Computed values

Calculations on an atomically thin sheet of bismuth(III) iodide with DFT (PBE) yield a softest optical mode frequency at q = 0 (negative if unstable) of 25.77 1/cm.

Calculations on ilmenite-type magnesium metasilicate with WC yield an average electron effective mass of 0.40 m_0.

Experiment gives Zn2SnO4 (Fd-3m) an electron mass of 0.23 m_e. With DFT (PBE), we obtain for inverse spinel dizinc stannate in #74 an average electron effective mass of 0.20 m_0.

With HSE06@PBE, we obtain for Cd2ZnTe3 in P3m1 (-2.4% biaxial strain in the (0001) plane) a theoretical band gap of 1.27 eV.

With MACE-MPA-0 (machine-learned potential), we obtain for TlGaPAs in Pmm2 (-1.5% biaxial strain in the (001) plane) a softest optical mode frequency at q = 0 (negative if unstable) of 45.86 1/cm.

Calculations on Mn3PtN (manganese platinum nitride) in #115 (-1.2% (001) biaxial strain) with DFT (PBEsol) yield a total magnetic moment per atom of 0.00 μB per atom.

With PET-MAD-S 1.6 (machine-learned potential), we obtain for NbVO5 (niobium vanadium oxide) in #8 (-2.4% (001) biaxial strain) a volume of 13.0 Å³/atom.

With PET-OMat-S+D3(BJ) (machine-learned potential), we obtain for WMoSe4 (tungsten molybdenum selenide) in #59 a volume of 19.9 Å³/atom.

Calculations on high cristobalite (silicon(IV) oxide) (+2.4% axial strain in the [111] direction) with non-SCC DFTB (tight binding) yield a softest optical mode frequency at q = 0 (negative if unstable) of -105.9 1/cm.

With PET-MAD-S 1.6 (machine-learned potential), we obtain for an atomically thin sheet of CaPb3I8 (calcium lead iodide) (in-plane ε_xx = ε_yy = +0.75%) (remark: without LO-TO splitting) a highest optical phonon frequency at Γ of 170 1/cm.

Calculations on MoWO5 in Cmcm with vdW-DF-cx+U (remark: doubtful: it includes the strain energy of another functional's geometry) yield an energy relative to the ordered I4mm structure of -2.215 meV/atom.

With DFT (PBE), we obtain for D022 titanium trialuminide a basal-plane resistivity scaling figure of merit (ρ_0λ) of 14.19 10⁻¹⁶ Ω m² and a (ρλ)_c of 14.85 10⁻¹⁶ Ω m².

Calculations on MnRhCd2 in Fm-3m (at 3 GPa) with SevenNet-0 (machine-learned potential) yield a volume of 16.8 Å³/atom.

Calculations on sodium lanthanum titanate in #123 with DFT (PBE) yield a unit-cell parameter a of 3.890 Å, a lattice constant c of 7.867 Å, a D_calc of 4.934 g/cm³ and an average nearest-neighbour interatomic distance of 2.096 Å.

Calculations on Sc4HfZrSi2O14 in #8 with SevenNet-l3i5 (machine-learned potential) yield a softest optical mode frequency at q = 0 (negative if unstable) of 71.53 1/cm.

Calculations on the Mo-Sn compound MoSn2 in #180 with DFT (PBE) yield a D_calc of 9.264 g/cm³, an average nearest-neighbour interatomic distance of 2.917 Å, a unit-cell parameter a of 5.254 Å, a lattice constant c of 7.499 Å and an average Sn-site bond length (10 nearest neighbors) of 2.991 Å.

With DFT (r2SCAN), we obtain for H4MnO2Br2 in #12 (+2% axial strain in the [010] direction) (remark: not the ground state) a total magnetic moment per atom of 0.56 μB per atom.

As measured, unstrained Ba2ScTaO6 (Fm-3m) has a band gap of 4.66 eV (powder, diffuse reflectance). With HSE06+D3(BJ)-ATM, we obtain for Ba2ScTaO6 (barium scandium tantalum oxide) in #123 (-2.4% (001) biaxial strain) a theoretical minimum direct energy gap of 2.657 eV.

Calculations on Pb2HfTiO6 (lead hafnium titanium oxide) in #107 (+1% (100) biaxial strain) with RPBE (remark: doubtful) yield an average electron effective mass of 0.94 m_0.

Calculations on AsVS2Se2 in #156 with PBE+D3(BJ) yield a total magnetic moment per atom of 0.14 μB per atom.

Calculations on lead zirconate titanate 50/50 in #160 with r2SCAN0 yield a theoretical band gap of 5.15 eV.

As measured, Co3S4 (cubic thiospinel, Fd-3m) has a highest zone-centre phonon of 389 cm⁻¹ (film, Raman spectroscopy). Calculations on Co3S4 in Fd-3m (+1.5% biaxial strain in the (001) plane) with DFT (PBEsol) (remark: without LO-TO splitting) yield a highest optical phonon frequency at Γ of 426 1/cm.

With DFT (PBEsol), we obtain for B1 lithium chloride (+2.4% biaxial strain parallel to (110), zero out-of-plane strain) (remark: doubtful) an orientationally averaged effective hole mass (harmonic average) of 1.129 m_0.

With PBE+U, we obtain for Rb2VOF4 in #63 a total magnetic moment per atom of 0.12 μB per atom.

With DFT (PBEsol), we obtain for PbSi5C3Ge3 in #156 a unit-cell parameter a of 3.068 Å, a lattice constant c of 22.78 Å, a D_calc of 5.381 g/cm³ and an average nearest-neighbour interatomic distance of 2.214 Å.

Calculations on TlIn2P3 in P3m1 (+4.5% uniaxial strain along [1-100]) with DFT (PBEsol) yield an average transverse strain of -1.214 %.

With DFT (PBEsol), we obtain for RuNi3Ge4 (ruthenium nickel germanide) in #6 (+2.4% axial strain in the [001] direction) a unit-cell parameter a of 5.512 Å, a lattice parameter b of 3.163 Å, a lattice constant c of 6.249 Å, a D_calc of 8.653 g/cm³, an average nearest-neighbour interatomic distance of 2.367 Å and a shortest center-to-vertex distance in the Ni coordination polyhedron of 2.335 Å.

With vdW-DF-C09, we obtain for La2BiScO6 in P4/mmm (remark: doubtful: it includes the strain energy of another functional's geometry) an E_form of -2.76 eV per atom.

With DFT (PBE), we obtain for Tl2ClI in #123 an E_form of -0.87 eV per atom.

With GLLB-SC, we obtain for BaSrZr2O6 (barium strontium zirconium oxide) in #123 (+3.6% (001) biaxial strain) an average electron effective mass of 0.63 m_0.

With DFT (PBEsol), we obtain for In3GaP4 in P-43m (-1.2% uniaxial strain along [110]) a D_calc of 4.685 g/cm³, an average nearest-neighbour interatomic distance of 2.437 Å, a shortest center-to-vertex distance in the P coordination polyhedron of 2.378 Å, a distance from P to its farthest first-shell neighbor of 2.535 Å and an average transverse strain of 0.324 %.

In the lab, Si0.5Ge0.5 (alloy, amorphous) shows an optical gap of 1.45 eV (film, hydrogenated a-Si,Ge:H, about 50 at.% Ge, glow discharge, Tauc plot). With DFT (r2SCAN), we obtain for SiGe in #40 (+1.6% axial strain in the [100] direction) a theoretical band gap of 0.54 eV.